{"compound": "hexagonal TlAlO₃", "space_group": "P6₃/mmc", "method": "HSE06 hybrid DFT", "calculated band gap [eV]": 2.31}
{"compound": "cubic Sr₃PbO₄", "space_group": "Pm3̄m", "method": "HSE06 hybrid DFT", "calculated band gap [eV]": 2.18}
{"compound": "monoclinic BaPtH₃", "space_group": "C2/c", "method": "DD-r²SCANH with spin-orbit coupling", "calculated band gap [eV]": 2.18}
{"compound": "orthorhombic Li₄Ba₃As₄", "space_group": "Immm", "method": "HSE06 hybrid DFT", "calculated band gap [eV]": 0.53}
{"compound": "Cu4Be10AuGa5S20", "space_group": "I-4", "method": "HSE06 hybrid DFT", "calculated band gap [eV]": 3.28}
{"compound": "cubic Li₁₁MgSi₄", "space_group": "P4̄3m", "method": "r2SCAN meta-GGA", "calculated band gap [eV]": 0.00}
{"compound": "Cs2In2Sb2I", "space_group": "I4/mmm", "method": "r²SCAN+rVV10", "calculated band gap [eV]": 0.00}
{"compound": "2H-WSe2", "space_group": "P63/mmc", "method": "r²SCAN+rVV10", "calculated band gap [eV]": 1.22, "experiment": "band gap 1.2 eV (n-type)"}
{"compound": "TiNb3Te3I5", "space_group": "Cm", "method": "r²SCAN+rVV10", "calculated band gap [eV]": 0.53}
{"compound": "AgIrS2", "space_group": "R-3m", "method": "HSE06 hybrid DFT", "calculated band gap [eV]": 1.85}
{"compound": "orthorhombic PdBr₂", "space_group": "Pnma", "method": "HSE06 hybrid DFT", "calculated band gap [eV]": 2.02}
{"compound": "trigonal MoSeS", "space_group": "P3̄m1", "method": "HSE06 hybrid DFT", "calculated band gap [eV]": 0.98, "experiment": "MoSeS (P3m1): optical gap 1.68 eV (film, 1 layer, photoluminescence)"}
{"compound": "orthorhombic Lu₂HfO₅", "space_group": "Cmc2₁", "method": "PBE0", "calculated band gap [eV]": 6.65}
{"compound": "orthorhombic Ni₂B", "space_group": "Fddd", "method": "r2SCAN meta-GGA", "calculated band gap [eV]": 0.00, "experiment": "Ni2B (I4/mcm): band gap 0 eV (metallic, no gap)"}
{"compound": "monoclinic Zn(N₃)₂", "space_group": "P2₁/c", "method": "HSE06+D3", "calculated band gap [eV]": 5.00}
{"compound": "monoclinic CuAuGa₂Te₄", "space_group": "Pc", "method": "HSE06 hybrid DFT", "calculated band gap [eV]": 0.93}